In2Ga3YN6 (space group P3m1); HSE06@PBE; computed minimum direct band gap 1.595 eV
Ag₂NaBr₂I (space group P3m1); HSE06@PBE; computed minimum direct band gap 2.502 eV
BaCs₂Si₄ (space group Ima2); HSE03; computed energy band gap 1.5 eV
SnSi₃ (space group P3m1), applied [112̄0]–[0001] shear of +4.5%; PET-OMAD-S (machine-learned potential); strain energy E_s 4.174 meV/atom; tangential stress 1.215 GPa
GeS (germanium(II) sulfide), two-dimensional crystal, ε_biax = -0.5% in plane; CHGNet 0.3.0 (machine-learned potential); lowest ω_opt(Γ) (< 0 if imaginary) 32.52 cm⁻¹
cubic barium zirconium oxide, +1.2% uniaxial deformation along [111]; PBEsol; lattice parameter a 4.198 Å; theoretical density 6.207 g/cm3; nearest-neighbor distance averaged over all atoms 2.270 Å; minimum distance from Zr to its nearest neighbors 2.099 Å; longest Zr–X distance (X = first-shell neighbor) 2.099 Å; average Poisson strain -0.324 % [measured: unstrained BaZrO3 (Pm-3m): a = 4.19 Å, density 6.26 g/cm³ (pycnometry)]
HfN (hafnium(III) nitride) (space group Fm3̄m), keeping the TiN lattice; PW91; compression modulus 578 GPa [measured: unstrained HfN (rock salt, Fm-3m): bulk modulus 306 GPa]
body-centered tetragonal indium metal; PBE; theoretical density 6.945 g/cm3; nearest-neighbor distance averaged over all atoms 3.354 Å [measured: density 7.31 g/cm³ (face-centred tetragonal, 293 K)]
wurtzite zinc monoselenide; revPBE+D3 (remark: without LO-TO splitting); top zone-centre optical mode 226 cm⁻¹ [measured: ZnSe (zinc blende, F-43m): highest zone-centre phonon 205 cm⁻¹ (powder, 300 K, Raman scattering)]
HfSiC₂ (space group R3m), +0.5% uniaxial deformation along [11̄00]; HSE06@PBE; computed energy band gap 2.0 eV
3C-SiC (space group F-43m); r2SCAN; computed energy band gap 1.7 eV [measured: band gap 2.2 eV (3C, bulk)]
As₂O₃ (arsenious oxide) (space group P4₂/mcm); r2SCAN; computed energy band gap 0.0 eV [measured: As2O3 (monoclinic, P21/c): band gap 4.0 eV]
WP (tungsten monophosphide) (space group I4₁md); PBEsol; Debye temperature from elastic wave velocities 430.8 K [measured: WP (Pnma): Debye temperature 472 K (single crystal, calorimetric, low-temperature specific heat)]
Zn₂Cd₂Se₂TeS (space group P31m); Stillinger-Weber (force field); Voigt–Reuss–Hill shear modulus 32.04 GPa; isotropic Young's modulus in the Voigt–Reuss–Hill (VRH) scheme 82.49 GPa; frequency of the highest optical mode at Γ in the computed cell 411.3 cm⁻¹; relative energy vs. P3m1 ordering -12.96 meV/atom
B2 ZrCu, biaxially strained by -2% in the (111) plane; LDA+SOC; avg. Fermi velocity v_F 3.081 10⁵ m/s
Cd₂STe (space group P3m1); PBEsol (remark: doubtful); second-order elastic constant C44 11.69 GPa; Poisson's ratio ν_H in the Hill approximation 0.372; longitudinal wave velocity of the polycrystalline aggregate 3.495 km s⁻¹; polycrystalline transverse sound velocity 1.579 km s⁻¹; Debye temperature from elastic wave velocities 171.9 K
ZrTaNb4N6 (space group C2/m), +2% biaxial strain in the (100) plane; r2SCAN; longest Zr–X distance (X = first-shell neighbor) 2.271 Å; out-of-plane strain normal to (100) -1.948 %
MnSe2 (space group Pnma); PBE; density of states N(E) averaged over approximately E_F ± 0.4 eV 0.449 states/eV per atom; maximum atom-resolved spin moment 2.859 Bohr magnetons [measured: MnSe2 (cubic, Pa-3): ordered moment 5 μB (for Mn, 4.2 K)]
Bi₃AsO₇ (space group P1̄), biaxially strained by -0.5% in the (001) plane; LDA; hole effective mass (harmonic mean over directions) 1.891 m₀
HfTiSe₄ (space group P3̄m1), keeping the TiPtSe₄ lattice; PBE (remark: doubtful); density of states N(E) averaged over approximately E_F ± 0.2 eV 0.188 states/eV per atom
C (carbon) (space group Fd3̄m); PBEsol; computed minimum direct band gap 5.583 eV [measured: smallest direct gap 7.3 eV (diamond, Γ25'v to Γ15c)]
HgPbCs₂Br₆ (space group P4/mmm), external pressure of 6 GPa; SevenNet-0 (machine-learned potential); V/N 33 Å^3/atom
PbTiO₃ (lead(II) titanate), two-dimensional crystal; HSE06; EA 1.4 eV
Ba2BiTaO6 (space group R-3), +0.8% biaxial strain in the (10-10) plane; PBEsol (remark: doubtful: the cells may differ in a second way, such as a distortion that only some of them made, so their differences needn't come from the stated change); theoretical density 8.040 g/cm3; nearest-neighbor distance averaged over all atoms 2.171 Å; out-of-plane strain normal to (101̄0) -1.359 %